Formula	Symmetry	Case	Theory	Remark	Result	expt.
Pb2FeTaO6	Fm-3m	+2% uniaxial strain along [111]	r2SCAN	not the ground state	lattice parameter along the a axis 8.025 Å; density ρ 9.607 g/cm3; mean nearest-neighbour distance 2.157 Å; shortest Ta–X distance (X in the first shell) 1.988 Å; longest Ta bond length in the first coordination shell 1.988 Å; mean transverse strain ε_trans -0.566 %	-
GeSi2O6	C2	+1.2% uniaxial strain along [100]	PET-OMat-S (machine-learned potential)	-	total energy per atom referenced to zero strain 0.437 meV per atom; σ_uniaxial (tensile > 0) 0.845 GPa	-
In2GaSb3	P3m1	-	PBE	-	shear modulus (VRH average) 21.06 GPa; aggregate Young's modulus Y (VRH) 53.48 GPa; elastic tensor component C11 69.44 GPa; elastic tensor component C12 24.58 GPa; elastic tensor component C13 20.98 GPa; elastic tensor component C33 76.61 GPa	-
SnGeC14	P-4m2	-	GFN1-xTB (tight binding)	-	bulk modulus 370 GPa	-
W2Mo2Se5Te3	P3m1	+2.4% shear strain between [11-20] and [1-100]	PBE+D3(BJ)	doubtful: the gap is so narrow that the bands may be inverted	average electron effective mass 0.66 m_0	-
BaFe2HfO6	P4/mmm	-	PBEsol	-	total magnetic moment per atom 0.51 μ_B/atom	-
BaSrZr2O6	Pmm2	+1.5% biaxial strain in the (001) plane	PBE	-	volume 15.2 Å³ per atom	-
Cs3TiF7	P4/mbm	-	PBE	-	volume 21.6 Å³ per atom	volume 20.60 Å³/atom (diffraction)
Na6CdBr8	Fm-3m	-	LDA	doubtful	hole effective mass m_h* harmonically averaged over directions 1.682 m_0	-
Li2PdH4	I4/mmm	-3% biaxial strain in the (001) plane	PBE	-	volume 9.0 Å³ per atom	-
Ti2AlC MAX phase	P63/mmc	at 12 GPa	PBE	-	lowest optical-branch frequency at the BZ center (negative for an imaginary mode) 107.2 cm⁻¹	-
Sc4V3As3	P63mc	-	PBE	-	formation energy per atom -0.49 eV per atom	-
YSc2N3	P-3m1	-	HSE06	doubtful: the step to a band edge, which was taken from another method's bands, may not hold here	computed minimum direct band gap 1.788 eV	-
Sn2GeTe3S2Se	P3m1	on the lattice of Sn2PtTe3S2Se	PBE+D3(BJ)	-	mean nearest-neighbour distance 2.764 Å; ⟨d_NN⟩ (Ge site, 6-fold coordination) 2.712 Å	-
NaMgAs	P4/nmm	-0.75% uniaxial strain along [001]	HSE06@PBE	-	computed minimum direct band gap 1.675 eV	-
WMoS3Se	P3m1	-2.4% uniaxial strain along [0001]	PBE+D3(BJ)	-	total energy per atom referenced to zero strain 2.664 meV per atom; σ_uniaxial (tensile > 0) -1.943 GPa	-
ZrGeTe4	Cmc2_1	-3.6% uniaxial strain along [001], other dimensions held	r2SCAN+D3(BJ)	-	computed electronic band gap 0.49 eV	ZrGeTe4 (Cmc21): optical gap 0.5 eV (roughly, an indirect gap, at room temperature, from a Tauc plot, on bulk flakes)
Cu3PS4	Pm	-	PET-OMAD-S (machine-learned potential)	-	volume 17.0 Å³ per atom	Cu3PS4 (Pmn21): volume 17.52 Å³/atom (diffraction)
CaSO4	F-43m	-1% uniaxial strain along [111]	PBEsol+D3(BJ)	-	average electron effective mass 0.52 m_0	-
B2 NiMn	Pm-3m	-	rSCAN	-	density of states within about 0.2 eV of the Fermi energy 0.543 states/eV per atom; average electron speed at the Fermi level 4.524 10⁵ m/s; near-E_F spin polarization -44.43 %; largest atomic spin magnetic moment 3.765 Bohr magnetons	-
Dy8MnAl3	P6_3mc	-	PBE	-	volume 25.8 Å³ per atom	-
CoPtPd2Si4	Pm	-	PBEsol	-	lattice parameter along the a axis 5.402 Å; unit cell dimension b 3.433 Å; c 5.960 Å; density ρ 8.703 g/cm3; mean nearest-neighbour distance 2.353 Å; interaxial angle β in the conventional cell 90.33 deg	-
Al2PAs	R3m	+3.6% biaxial strain in the (0001) plane	PBEsol	without LO-TO splitting	highest Γ-point phonon frequency 407 cm⁻¹	-
HfO2	Pca2_1	-	PBEsol	-	average electron effective mass 1.82 m_0	-
NaNbO3	R3c	-	vdW-DF2	-	volume 12.8 Å³ per atom	volume 11.93 Å³/atom (84 K, diffraction)
AgAlTe2	P-3m1	-	PBEsol	-	volume 24.5 Å³ per atom	AgAlTe2 (I-42d): volume 29.31 Å³/atom (diffraction)
Ru2Ni	P-3m1	-	r2SCAN	-	formation energy per atom 0.17 eV per atom	-
KAgSiF6	F-43m	-	PBE	doubtful	hole effective mass m_h* harmonically averaged over directions 5.462 m_0	-
SiGe	Cm	-	Tersoff (force field)	-	shear modulus (VRH average) 55.99 GPa; aggregate Young's modulus Y (VRH) 138.1 GPa	-
In2ScAlN4	Pm	+3% biaxial strain in the (100) plane	PBEsol	-	average electron effective mass 0.14 m_0	-
Fe2MnPd3Ni2	Amm2	-	vdW-DF2	not the ground state	density of states within about 0.2 eV of the Fermi energy 1.007 states/eV per atom; near-E_F spin polarization -71.99 %; largest atomic spin magnetic moment 3.825 Bohr magnetons	-
Sr2FeNiO6	P4/mmm	+2.25% shear strain between [001] and [100]	PBE	-	density of states within about 0.2 eV of the Fermi energy 0.611 states/eV per atom; largest atomic spin magnetic moment 2.674 Bohr magnetons; total energy per atom referenced to zero strain 1.606 meV per atom; shear component of the stress tensor 2.031 GPa	-